Calculated properties

IrSi4Ti (space group No. 166), at a pressure of 2 GPa by DFT (PBEsol) => lattice parameter a 3.689 Å, unit-cell parameter c 23.46 Å, ρ_calc 6.352 g/cm^3, mean nearest-neighbor separation 2.473 Å, average distance from the Ti site to its 8 nearest neighbors 2.608 Å
Mn2O3Rb (space group No. 166) by PBE+U => volume per atom 18 Å³ per atom
Pt4GeSi3 (space group Pmn21), +3.6% biaxial strain in the (010) plane by DFT (PBEsol) => volume per atom 16 Å³ per atom
LiNiO7P2 (space group No. 5), ε_biax = -0.8% in the (100) plane by SevenNet-0 (machine-learned potential) => volume per atom 11 Å³ per atom
hcp Tc, under uniaxial strain of +2.4% in the [1-100] direction by PET-OMAD-S (machine-learned potential) => volume per atom 14 Å³ per atom; vs experimental value: unstrained Tc (P63/mmc): volume = 14.30 Å³/atom (diffraction)
PbSnBi2 (space group P3m1), -0.75% biaxial strain in the (0001) plane by MS2 (remark: doubtful) => average Fermi velocity 6.072 10⁵ m/s
W5MoN6 (space group Imm2), +1.5% biaxial strain in the (001) plane by DFT (PBEsol) => DOS within ~0.4 eV of EF 0.526 states/eV per atom, strain energy 10.58 meV atom⁻¹, mean in-plane stress σ∥ (positive = tensile) 11.30 GPa
AgB2CoGd (space group No. 119), at a pressure of 8 GPa by DFT (PBEsol) => DOS within ~0.2 eV of EF 0.735 states/eV per atom, spin polarisation of the electronic states near the Fermi level -8.88 %, largest atomic spin magnetic moment 6.811 μ_B
ordered Hf0.75Zr0.25O2 (space group No. 121), at the lattice parameters of Hf3TiO8 by r2SCAN+SOC (remark: doubtful) => hole effective mass (harmonic mean over directions) 1.280 m₀
GeSb2Se4 (space group No. 166), ε_biax = +1.5% in the (0001) plane by DFT (PBEsol) => lattice parameter a 3.913 Å, unit-cell parameter c 37.36 Å, ρ_calc 6.354 g/cm^3, mean nearest-neighbor separation 2.762 Å, smallest first-neighbour distance of antimony 2.806 Å, longest Sb–X distance (X = first-shell neighbor) 2.806 Å
B2Ni2Sm (space group No. 15) by DFT (PBE) => E_form -0.5 eV atom⁻¹
FeMnO6Sb2 (space group No. 146), under uniaxial strain of +1% in the [0001] direction by DFT (PBEsol) => volume per atom 12 Å³ per atom
F12GaRb4V (space group No. 164), under uniaxial strain of -3% in the [0001] direction by r2SCAN+D3(BJ) => volume per atom 16 Å³ per atom
Ir2Nb (space group No. 181), at a pressure of 4.5 GPa by DFT (PBE) => DOS within ~0.2 eV of EF 1.021 states/eV per atom
Si4TiV (space group No. 22), ε_biax = -2.4% in the (100) plane by DFT (PBE) => lattice parameter a 4.733 Å, lattice parameter b 7.931 Å, unit-cell parameter c 8.258 Å, ρ_calc 4.524 g/cm^3, mean nearest-neighbor separation 2.463 Å, smallest first-neighbour distance of titanium 2.474 Å
Co2Fe3Pt (space group No. 123) by DFT (PBEsol) => magnetization M 2.0 μB/atom
Sr (space group No. 229) by TPSS => volume per atom 54 Å³ per atom; vs experimental value: Sr (Fm-3m): volume = 56.32 Å³/atom (diffraction)
In2LiRu (space group No. 225) by WC => DOS within ~0.2 eV of EF 0.493 states/eV per atom, average Fermi velocity 6.454 10⁵ m/s
GaO4ScZn (space group No. 160), at the lattice parameters of InGaZnO4 by DFT (PBE) => calculated electronic band gap 2.1 eV
MoP (space group No. 187), under uniaxial strain of -1.6% in the [0001] direction by SevenNet-0 (machine-learned potential) => lowest zone-centre optic mode frequency (negative when imaginary) 277.4 cm⁻¹
MoTa (space group No. 65) by MACE-MPA-0 (machine-learned potential) => volume per atom 17 Å³ per atom
MnO4S (space group No. 63), FM spin arrangement by DFT (PBEsol) => volume per atom 12 Å³ per atom; vs experimental value: MnO4S (Cmcm): volume = 12.09 Å³/atom (diffraction)
CuGeIn2O6 (space group No. 187), +2.4% equibiaxial strain in (0001), other strain components zero by DFT (PBEsol) => magnetization M 0.1 μB/atom
ordered GaP0.8As0.2 (space group No. 119) by DFT (PBE) => volume per atom 21 Å³ per atom
MoReS4 (space group P-6m2), on the lattice of MoReSe4 by DFT-LDA => DOS within ~0.2 eV of EF 0.521 states/eV per atom
Ga3N8PSc4 (space group No. 6) by DFT (PBE) => volume per atom 13 Å³ per atom
F3La4N3 (space group No. 10) by DFT (r2SCAN) => hole effective mass (harmonic mean over directions) 1.563 m₀
Mo2Si4TiZr (space group No. 25) by DFT-LDA (remark: doubtful: it includes the strain energy of another functional's geometry) => E_form -0.4 eV atom⁻¹
Ba-I by DFT-LDA => bulk modulus 12 GPa; vs experimental value: bulk modulus = 10 GPa
In2Au2O3S3 (space group C2), +2% biaxial strain in the (100) plane, other dimensions held by HSE06@PBE => calculated minimum direct band gap 1.351 eV
WMo (space group Imma), +1.2% uniaxial strain along [010] by EAM (force field) => strain energy 2.519 meV atom⁻¹, σ (uniaxial, tension positive) 4.246 GPa
KLaO6Zr2 (space group No. 123), at a pressure of 2.5 GPa by DFT (PBEsol) => me* 0.55 m₀